PBEsol predicts that tetragonal LiLaS2 in I41/amd, tetragonal has an electron effective mass of 0.68 mₑ. PBEsol predicts that monoclinic BaSr5Se2Te4 in C2/m, monoclinic has a compression modulus of 38 GPa. PBEsol+SOC predicts that tetragonal TaNi2B2 in I4/mmm, tetragonal (fixed HfNi2B2 cell) has a N(E) within ~0.2 eV of EF of 0.632 states/eV per atom. PBEsol gives hexagonal LiHfNO in P-6m2, hexagonal a compression modulus of 176 GPa. MS-B86bl predicts that rhombohedral Ga4Al3Sb4As3 in R3m, rhombohedral (remark: doubtful: it includes the strain energy of another functional's geometry) has an enthalpy of formation of -0.26 eV per atom. AM05 predicts that tetragonal Sr2AuSb in P4/mmm, tetragonal (remark: without LO-TO splitting) has an ω_max(Γ) of 149 1/cm. PET-MAD-S 1.6 (machine-learned potential) predicts that monoclinic Mg2PbSnSe4 in P2/m, monoclinic has a min. optical phonon freq. at Γ (imag. as negative) of 43.19 1/cm. r2SCAN gives cubic LiZrPtGa in F-43m, cubic an enthalpy of formation of -0.94 eV per atom. HSE06 predicts that rhombohedral Mo2N in R-3m, rhombohedral has an atomic volume of 11.7 Å^3/atom. Experimentally, Mo2N (I41/amd) has a volume of 11.76 Å³/atom (diffraction). rVV10 gives monoclinic In2Si2Te3S3 in Cm, monoclinic (remark: doubtful) a hole effective mass (harmonic mean over directions) of 0.544 mₑ. r2SCAN+D3(BJ) gives monoclinic Ti2Pt2S6TeSe in Cm, monoclinic a min. optical phonon freq. at Γ (imag. as negative) of 83.64 1/cm. r2SCAN predicts that orthorhombic La2AgCu3 in Pmm2, orthorhombic has an enthalpy of formation of -0.21 eV per atom. PET-OMat-S (machine-learned potential) gives tetragonal Nb2C in P42/mnm, tetragonal an atomic volume of 14.5 Å^3/atom. r2SCAN0 predicts that monoclinic BaCaF2 in C2/m, monoclinic has an atomic volume of 26.1 Å^3/atom. r2SCAN gives monoclinic Sn7Ge6Pb3 in Pm, monoclinic a N(E) within ~0.4 eV of EF of 0.100 states/eV per atom. HSE12s predicts that trigonal PbV2O6 in P-31m, trigonal (remark: doubtful) has an electron effective mass of 1.78 mₑ.